DFT results

Compound; Space group; Case; Theory; Remark; Result; measured
C; Fd-3m; -1.5% (111) biaxial strain; DFT-PBE; -; low-frequency dielectric constant 5.8; unstrained C (diamond, Fd-3m): static permittivity 5.5
ordered SnS0.25Se0.25Te0.5; Pm; +1.6% (001) biaxial strain; DFT-r2SCAN; -; "total energy per atom referenced to zero strain 1.981 meV per atom; mean in-plane stress σ∥ (positive = tensile) 0.638 GPa"; -
CdI2-type MgBr2; P-3m1; +1% biaxial strain in the (0001) plane; DFT (LDA); -; "total energy per atom referenced to zero strain 1.094 meV per atom; mean in-plane stress σ∥ (positive = tensile) 0.737 GPa"; -
ordered CsIn0.5Ga0.5Se2; I-42m; -; DFT (LDA); -; harmonic mean of the directional hole effective masses 0.508 m₀; -
BaSrHfNbO6; F-43m; -; DFT-PBE; -; density of electronic states g(E) within roughly 0.2 eV on either side of the Fermi level 0.228 states/eV per atom; -
tetragonal BaTiO3; P4mm; uniaxial strain ∥ [100]: +1%; DFT-r2SCAN; -; V/N 13.0 Å³/atom; unstrained BaTiO3 (P4mm): volume 12.81 Å³/atom (298 K, diffraction)
ZrNiP; P-62m; -; SevenNet-l3i5 (machine-learned potential); without LO-TO splitting; top zone-centre optical mode 311 cm⁻¹; -
Ge2Y2Te5; P-3m1; -; r2SCAN+rVV10; -; computed VBM–CBM gap 1.03 eV; -
orthorhombic ZnGeN2; -; +4.5% equibiaxial strain in (001), other strain components zero; DFT-PBEsol; -; conduction-band effective mass 0.14 m₀; -
ordered Sn0.25Si0.25Ge0.5; Pmm2; -; DFT (LDA); -; V/N 19.6 Å³/atom; -
CaLaAg4Ge4; C2/m; -; PET-OMAD-S (machine-learned potential); without LO-TO splitting; top zone-centre optical mode 257 cm⁻¹; -
HfSSe; P2_1/m; uniaxial strain ∥ [001]: -1.6%; PBE+D3(BJ); without LO-TO splitting; top zone-centre optical mode 315 cm⁻¹; -
B2SbAs; P-4m2; -; PBEsol+D3(BJ); -; B0 127 GPa; -
ordered Sr0.5Ca0.5RuO3; I-42m; -1.2% (001) biaxial strain; DFT-PBE; -; "density of electronic states g(E) within roughly 0.2 eV on either side of the Fermi level 0.431 states/eV per atom; spin polarization near EF -44.52 %; largest single-site spin moment (m_max) 1.030 Bohr magnetons; total energy per atom referenced to zero strain 3.103 meV per atom; mean in-plane stress σ∥ (positive = tensile) -3.540 GPa"; -
ordered Al0.5Ga0.5P; P-4m2; -; DFT-PBE; without LO-TO splitting; top zone-centre optical mode 423 cm⁻¹; -
Ti4AlN3; P6_3/mmc; -2% (0001) biaxial strain; PW91; -; computed VBM–CBM gap 0.00 eV; unstrained Ti4AlN3 (P63/mmc): band gap 0 eV (a metal, no gap)
NbCoAl2; P4/mmm; -; PET-OMat-S (machine-learned potential); -; formation enthalpy -0.31 eV atom⁻¹; -
AgGaSeS; I2_12_12_1; -; PET-OMat-S+D3(BJ) (machine-learned potential); -; formation enthalpy -0.48 eV atom⁻¹; -
NiAuCu2In2; P-6m2; -; DFT-PBEsol; doubtful: it includes the strain energy of another functional's geometry; formation enthalpy 0.05 eV atom⁻¹; -
ordered ZnS0.25Se0.25Te0.5; P-42m; -; DFT-r2SCAN; -; lowest optical-branch frequency at the BZ center (negative for an imaginary mode) 63.51 cm⁻¹; -
SnSSe; -; 2D slab; PET-OMat-S (machine-learned potential); -; mean in-plane stiffness (2D Young's modulus) 56.74 N/m; -
AuInSeTe; R3m; -; DFT-PBEsol; -; formation enthalpy -0.17 eV atom⁻¹; -
La2MnZn4Pb; Cmcm; -; DFT-PBE; -; formation enthalpy -0.29 eV atom⁻¹; -
ScSbTe3; C2; -; DFT (LDA); -; formation enthalpy -0.54 eV atom⁻¹; -
CoO; I-4m2; -; rigid-ion Morse (force field); doubtful; V/N 12.0 Å³/atom; CoO (Fm-3m): volume 9.65 Å³/atom (diffraction)
GeSi2N4; Pm; +3% [010]/[100] shear strain; GFN1-xTB (tight binding); -; computed VBM–CBM gap 3.72 eV; -
ScTaO4; I4_1/a; -; DFT-PBE; doubtful: the cell is unstable against strain in DFT; "elastic stiffness coefficient c11 284.1 GPa; elastic stiffness coefficient c12 159.7 GPa; elastic stiffness coefficient c13 64.20 GPa; elastic stiffness coefficient c33 212.8 GPa; elastic stiffness coefficient c44 1.53 GPa"; -
Ta3Nb3V2N8; P3m1; -1% uniaxial strain along [11-20]; DFT-PBE; -; density of electronic states g(E) within roughly 0.4 eV on either side of the Fermi level 0.127 states/eV per atom; -
InP; I4/mcm; -; MACE-MPA-0 (machine-learned potential); -; V/N 21.4 Å³/atom; InP (F-43m): volume 25.41 Å³/atom (diffraction)
CaPb2; P63/mmc; -2% biaxial strain in the (0001) plane; r2SCAN+SOC; -; V/N 31.7 Å³/atom; -
Hf3Zr2CN4; Immm; -; DFT-PBEsol; -; density of electronic states g(E) within roughly 0.2 eV on either side of the Fermi level 0.293 states/eV per atom; -
Y3Mn13B2; C222; -; DFT-PBE; -; largest single-site spin moment (m_max) 2.270 Bohr magnetons; -